With DFT-LDA, we obtain for Al$_{2}$GaN$_{3}$ (P3m1) (ordered P3m1 structure with 33% unlike-atom pairs) a theoretical band gap of 3.31 eV. As measured, Al2GaN3 (alloy, P63mc) has a band gap of 4.87 eV (film, optical transmittance and reflectance).

Calculations on ordered Hf$_{0.5}$Ti$_{0.5}$IrSi$_{2}$ (Pm) (uniaxial strain ε = -3% along [010]) with DFT (r2SCAN) yield a theoretical band gap of 0.00 eV.

Calculations on ordered PdNiGe$_{0.5}$Si$_{1.5}$ (Pm) ((010)-plane biaxial strain: +0.75%) with DFT-LDA yield a theoretical band gap of 0.00 eV.

Calculations on Sn$_{2}$Li$_{2}$C$_{3}$ (R3m) ((0001)-plane biaxial strain: +0.8%) with DFT (r2SCAN) yield a theoretical band gap of 0.00 eV.